With DFT-PBEsol, we obtain for Sc4 Se3 Si1 (Cmmm) a lowest optical phonon at the zone centre (negative if imaginary) of 96.06 cm⁻¹.
With DFT-r2SCAN, we obtain for Hg3 Se3 Te4 Zn4 (R3m) ((0001) in-plane biaxial strain of -1%) a strain normal to the (0001) plane of 0.724 %.
With rSCAN, we obtain for C1 Ge1 Si6 (Amm2) (under uniaxial strain of +1.5% in the [001] direction) a density of states within about 0.2 eV of the Fermi level of 0.058 states/eV per atom.
With PET-OMat-S (machine-learned potential), we obtain for Al2 C2 N1 Ti5 (R-3m) a shear modulus (Hill average) of 114.0 GPa, a Young's modulus (Hill average) of 273.0 GPa, an elastic constant C11 of 301.1 GPa, an elastic constant C12 of 75.45 GPa, an elastic constant C13 of 74.69 GPa and an elastic constant C33 of 300.1 GPa.
With DFT-PBEsol, we obtain for AgAuGa2Se4 (Aem2) a formation energy of -0.3 eV/atom.
Calculations on C14H4S12 (P-1) with rVV10 yield an electron effective mass of 2.46 m_e.
With DFT-PBEsol, we obtain for Co2 Mg1 Zr1 (Fm-3m) a bulk modulus of 145 GPa.
Calculations on Ir1 Ni2 Pt1 Sc2 (P1) with HSE12s yield a density of states within about 0.4 eV of the Fermi level of 0.592 states/eV per atom.
Calculations on C6H12AgN2O8 (P-1) with rVV10 yield a formation energy of -0.6 eV/atom.
Calculations on Be1 Cd3 S4 (I-42m) (under uniaxial strain of -1% in the [110] direction) with DFT-r2SCAN yield a hole mass (harmonic mean over directions) of 0.447 m_e, an energy relative to the unstrained cell of 0.543 meV/atom and a uniaxial stress, positive in tension of -0.700 GPa.
Calculations on NbMnFeGa (P-43m) with HISS yield a magnetic moment of 1.3 μB/atom.
Experiment gives CaMgC2O6 (R-3) a highest zone-centre phonon of 1441 cm⁻¹ (295 K, Raman). Calculations on dolomite CaMgC2O6 (R-3) with DFT-r2SCAN (remark: without LO-TO splitting) yield a highest zone-center phonon of 1453 cm-1.
Calculations on Ag5 Al4 (Immm) ((010) in-plane biaxial strain of -2.4%) with rMS-RPBEl yield a density of states within about 0.2 eV of the Fermi level of 0.319 states/eV per atom.
Calculations on Al2 Ga1 Mn1 (I4/mmm) with PBEsol+DMFT yield a calculated band gap of 0.0 eV.
Calculations on LaCrCl2F4 (I4/mmm) (+2% biaxial strain in the (001) plane, other dimensions held) with DFT (LDA) yield a largest spin moment on one atom of 2.969 μB.
In the lab, Cd1 Y1 (Pm-3m) shows a volume of 25.72 Å³/atom (diffraction). Calculations on Cd1 Y1 (Pm-3m) with DFT-r2SCAN yield a volume of 26 Å³/atom.